HSE06 hybrid DFT predicts that the (11-20) surface of Ag5Al3 [R3m] (7.3 Å film) has a theoretical energy band gap of 0.0 eV.
HSE06 hybrid DFT predicts that tetragonal Pd6ScMg [P4/mmm] has a theoretical energy band gap of 0.0 eV.
HSE12s+SOC gives a (001)-oriented slab of BiAu (about 12 Å thick, with Pd for the outermost Au) a theoretical energy band gap of 0.0 eV.
DFT (PBEsol) predicts that the (110) surface of Ru2GeSi [Fm-3m] (6.3 Å film) has a theoretical energy band gap of 0.0 eV. In the lab, bulk RuSi0.5Ge0.5 (alloy, P213) shows a band gap of 0.2 eV (electrical transport).